[PBE] InBP₂ [No. 156]: mean density of states in a window of roughly ±0.2 eV centred on EF = 0.121 states/eV per atom
[r2SCAN+rVV10] LiZnAuSn [F-43m]: mean density of states in a window of roughly ±0.2 eV centred on EF = 0.214 states/eV per atom, mean Fermi speed = 11.33 10⁵ m/s
[SCAN] ordered Nb₀.₅Ta₀.₅Si [No. 25], -1% [001] uniaxial strain: mean density of states in a window of roughly ±0.2 eV centred on EF = 0.357 states/eV per atom, mean Fermi speed = 7.355 10⁵ m/s
[PBE+D3(BJ)] LaCu₂ [No. 191]: mean density of states in a window of roughly ±0.2 eV centred on EF = 0.630 states/eV per atom, mean Fermi speed = 5.226 10⁵ m/s
[PBEsol] ThSbTe [No. 129], under biaxial strain of -2% in the (100) plane (remark: doubtful): mean density of states in a window of roughly ±0.2 eV centred on EF = 0.480 states/eV per atom
[AM05] RuZrCrN₃ [No. 107], keeping the HfZrCrN₃ lattice: mean density of states in a window of roughly ±0.2 eV centred on EF = 0.552 states/eV per atom, spin polarisation of the electronic states near the Fermi level = 63.98 %, maximum local spin moment = 2.783 Bohr magnetons
[PW91] LiCuSb [P63mc] (remark: doubtful): mean density of states in a window of roughly ±0.2 eV centred on EF = 0.461 states/eV per atom
[LAK] Mn₆TaPtN₂ [No. 123]: mean density of states in a window of roughly ±0.2 eV centred on EF = 0.431 states/eV per atom, spin polarisation of the electronic states near the Fermi level = 3.79 %, maximum local spin moment = 3.598 Bohr magnetons
[LDA] FeCoB [No. 46], (001)-plane biaxial strain: +1.5%, cell clamped out of plane (remark: doubtful): mean density of states in a window of roughly ±0.2 eV centred on EF = 0.777 states/eV per atom
[r2SCAN] RuNiAg2 [R3m]: mean density of states in a window of roughly ±0.2 eV centred on EF = 0.930 states/eV per atom, mean Fermi speed = 3.549 10⁵ m/s
[PBE] MnCo₃ [No. 187]: mean density of states in a window of roughly ±0.2 eV centred on EF = 1.354 states/eV per atom, mean Fermi speed = 2.640 10⁵ m/s, spin polarisation of the electronic states near the Fermi level = -20.91 %, maximum local spin moment = 1.620 Bohr magnetons, orientationally averaged unscreened plasma frequency = 5.641 eV, ħω_p,ab = 6.093 eV [experimental value: Co0.75Mn0.25 (alloy, Fm-3m): ordered moment = 0.6 μB (for Co, average moment)]
[PBE] NaTiS₂ [No. 166]: mean density of states in a window of roughly ±0.2 eV centred on EF = 0.576 states/eV per atom, mean Fermi speed = 3.290 10⁵ m/s
[PBE+D4] Li₃Mg₃Ag₂ [No. 38], under biaxial strain of +1% in the (001) plane: mean density of states in a window of roughly ±0.2 eV centred on EF = 0.337 states/eV per atom
[PBE] In₂AgCu [No. 187]: mean density of states in a window of roughly ±0.2 eV centred on EF = 0.352 states/eV per atom, mean Fermi speed = 9.957 10⁵ m/s
[r2SCAN+SOC] AuGa₃ [No. 223], under 10 GPa (remark: doubtful): mean density of states in a window of roughly ±0.2 eV centred on EF = 0.358 states/eV per atom
[PBE] MnCo₂ [No. 164], +2% strain along [1-100], no Poisson relaxation: mean density of states in a window of roughly ±0.2 eV centred on EF = 1.620 states/eV per atom, mean Fermi speed = 2.739 10⁵ m/s
[LDA] Sn₄SSe₂Te [No. 6], keeping the Ge₄SSe₂Te lattice (remark: doubtful): mean density of states in a window of roughly ±0.2 eV centred on EF = 0.081 states/eV per atom
[r2SCAN] RuNiGaAl [No. 99]: mean density of states in a window of roughly ±0.2 eV centred on EF = 0.324 states/eV per atom, mean Fermi speed = 5.581 10⁵ m/s
[r2SCAN] rock-salt ZrN: mean density of states in a window of roughly ±0.2 eV centred on EF = 0.324 states/eV per atom, mean Fermi speed = 10.46 10⁵ m/s, G_Hill = 159.9 GPa, E_Hill = 399.1 GPa, elastic modulus C11 = 559.5 GPa, elastic modulus C12 = 116.2 GPa [experimental value: shear modulus = 159 GPa (NaCl type), Young's modulus = 510 GPa (fcc), C11 = 471 GPa (rock salt), C12 = 88 GPa (295 K, neutron scattering)]
[PBE] HfTiFe₂H₂ [No. 38]: mean density of states in a window of roughly ±0.2 eV centred on EF = 0.762 states/eV per atom, spin polarisation of the electronic states near the Fermi level = -12.54 %, maximum local spin moment = 0.253 Bohr magnetons
[r2SCAN+rVV10] Be₂RuPt [No. 123], +1.2% [100]/[001] shear strain: mean density of states in a window of roughly ±0.2 eV centred on EF = 0.572 states/eV per atom, mean Fermi speed = 5.164 10⁵ m/s
[PBEsol] ordered Sn₀.₅Ge₀.₅ [No. 119], under 2 GPa: mean density of states in a window of roughly ±0.2 eV centred on EF = 0.413 states/eV per atom, mean Fermi speed = 12.86 10⁵ m/s
[PBE+D3(BJ)] Li₄Mg [No. 12]: mean density of states in a window of roughly ±0.2 eV centred on EF = 0.501 states/eV per atom
[PBE] MoAg [No. 65], +1% [001] uniaxial strain: mean density of states in a window of roughly ±0.2 eV centred on EF = 0.685 states/eV per atom, mean Fermi speed = 5.609 10⁵ m/s
[PBEsol] CaPtCdSn [No. 38], under biaxial strain of -3% in the (010) plane (remark: doubtful: the k-mesh, or the interpolation on it, may be too coarse): mean density of states in a window of roughly ±0.2 eV centred on EF = 0.321 states/eV per atom
[PBE] TiMoTe₄, freestanding sheet, keeping the WMoTe₄ lattice: mean density of states in a window of roughly ±0.2 eV centred on EF = 0.816 states/eV per atom
[PBEsol] ZnCo₃C [No. 221]: mean density of states in a window of roughly ±0.2 eV centred on EF = 0.771 states/eV per atom, spin polarisation of the electronic states near the Fermi level = -54.30 %, G_Hill = 125.8 GPa, E_Hill = 322.8 GPa, elastic modulus C11 = 491.5 GPa, elastic modulus C12 = 126.2 GPa
[PBEsol] RuCo₂Si₆ [No. 164], under biaxial strain of +1% in the (11-20) plane: mean density of states in a window of roughly ±0.2 eV centred on EF = 0.359 states/eV per atom, mean in-plane stress σ∥ (positive = tensile) = 2.689 GPa
[PBEsol] Mo [No. 229], b.c.c. input cell: mean density of states in a window of roughly ±0.2 eV centred on EF = 0.624 states/eV per atom, mean Fermi speed = 7.882 10⁵ m/s
[r2SCAN] B2 IrAl [Pm-3m] (remark: doubtful): mean density of states in a window of roughly ±0.2 eV centred on EF = 0.240 states/eV per atom
[RPBE] CdHgSTe [No. 123]: mean density of states in a window of roughly ±0.2 eV centred on EF = 0.279 states/eV per atom
[WC] CaZn₄Cu [No. 65]: mean density of states in a window of roughly ±0.2 eV centred on EF = 0.423 states/eV per atom